Calculated properties

According to DFT-LDA, tetragonal Ti2RuAl in P4/mmm has a density of states within about 0.2 eV of the Fermi energy of 1.039 states/eV per atom and a mean magnitude of the group velocity on the Fermi surface of 2.137 10⁵ m/s.
According to DFT (PBEsol), rhombohedral ordered ZnS0.5Te0.5 in R3m has a calculated direct gap Eg,dir of 0.203 eV.
At the DFT-LDA level, Ga2NI in P-6m2 shows a density of states within about 0.2 eV of the Fermi energy of 0.159 states/eV per atom.
According to r2SCAN meta-GGA, CsAgF3 perovskite in I4/mcm (remark: doubtful: it includes the strain energy of another functional's geometry) has a ΔEf of -2.09 eV per atom.
According to r2SCAN meta-GGA, monoclinic In2O3 in C2/m (-1% equibiaxial strain in (100)) has a calculated direct gap Eg,dir of 1.594 eV. Measurements on unstrained In2O3 (cubic bixbyite, Ia-3) find an optical gap of 3.75 eV.
According to DFT (PBEsol), tetragonal Fe3Mn2Ni in P4/mmm has a net spin moment of 1.50 μB per atom.
At the DFT (PBEsol) level, cubic Hf3N4 in I-43d shows a crystal density of 9.186 g/cm3, an average nearest-neighbor distance of 2.050 Å, an a of 7.534 Å and an average distance from the Hf site to its 4 nearest neighbors of 2.050 Å. In experiments on Hf3N4 (cubic (c-Hf3N4), I-43d), the density is 13.06 g/cm³.
According to PET-OMAD-S (machine-learned potential), tetragonal ordered AlAs0.25Sb0.75 in I-42m (-1.2% equibiaxial strain in (001)) has a cell volume per atom of 27.1 A^3/atom.
According to DFT-LDA, trigonal Bi2SbSe3 in P3m1 (remark: without LO-TO splitting) has a highest optical phonon frequency at Γ of 187 cm-1.
At the PBE+U level, SbFe7O12 in Cm shows a maximum local spin moment of 4.280 Bohr magnetons.
At the SevenNet-l3i5 (machine-learned potential) level, monoclinic ordered GeSe0.5Te0.5 in Cm (-2% equibiaxial strain in (010)) shows a cell volume per atom of 25.3 A^3/atom.
According to PET-MAD-S 1.6 (machine-learned potential), hexagonal IrCuAl6 in P-6m2 has a K0 of 119 GPa.
According to PBE+U, rhombohedral Na2MgMn3O8 in R-3m has a ΔEf of -2.07 eV per atom.
According to BLYP+D3, sinoite (Si2N2O) (+2% [100] uniaxial strain, lateral dimensions fixed) has a harmonic average of the effective mass of holes over crystal directions of 1.832 m₀.
According to DFT (PBE), L10 CoPt in P4/mmm (spins ferromagnetic) has a density of states within about 0.4 eV of the Fermi energy of 1.194 states/eV per atom, a spin polarization P close to the Fermi level of -60.51 %, a maximum local spin moment of 1.905 Bohr magnetons, a polarization-averaged intraband plasma energy of 6.826 eV, a basal-plane Drude plasma energy ħω_p of 7.051 eV and a c-axis Drude plasma frequency of 6.352 eV. Experiment gives CoPt (P4/mmm) an ordered moment of 1.7 μB (for Co, on a powder).
At the MACE-MPA-0 (machine-learned potential) level, Pd3Ag3Sn2 in Pmm2 shows a K0 of 94 GPa.